MACE-MPA-0 (machine-learned potential) run on BaCdIn3 [I-4m2] finished: lowest optical phonon frequency at Γ (imaginary shown as negative) = 14.08 cm⁻¹
DFT-PBEsol run on Zr3N4 (zirconium(IV) nitride) [R-3m], -0.8% biaxial strain in the (0001) plane finished: V/N = 11.9 A^3/atom; vs experiment: unstrained Zr3N4 (I-43d): volume = 10.94 Å³/atom (diffraction)
PET-OMat-S (machine-learned potential) run on HgPb2Sn3Te6 [C2/m] finished: GH = 14.95 GPa, Hill-averaged Young's modulus = 39.44 GPa, Voigt-Reuss-Hill Poisson ratio ν_VRH = 0.319, polycrystalline longitudinal elastic wave velocity vl = 2.786 km/s, aggregate shear-wave velocity VS = 1.438 km/s, Debye characteristic temperature from elastic data = 149.1 K
DFT-HSE06 run on Sn4CO [P2/m] finished: V/N = 19.8 A^3/atom
rVV10 run on trigonal selenium [P3121], +0.75% uniaxial strain along [1-100] (remark: doubtful: it relaxed to a cell whose proportions differ from the given one's by over 8%) finished: V/N = 26.9 A^3/atom; vs experiment: unstrained Se (P3221): volume = 27.10 Å³/atom (diffraction)
DFT-PBEsol run on V2CuCS2 [P3m1] (remark: doubtful) finished: electrical resistivity at 300 K = 107.5 micro-ohm cm
r2SCAN+D3(BJ)-ATM run on BiTaO4 (bismuth tantalate) [I41/a] finished: lowest optical phonon frequency at Γ (imaginary shown as negative) = 58.82 cm⁻¹, average ε∞ = 5.481, long-wavelength index of refraction (isotropic average) = 2.341, birefringence n∥ − n⊥ relative to the optic axis = -0.097
vdW-DF3-opt2 run on ordered Cd0.75Hg0.25S0.75Se0.25 [Pm] (remark: doubtful: the gap is so narrow that the bands may be inverted) finished: hole effective mass (harmonic mean over directions) = 0.094 m_0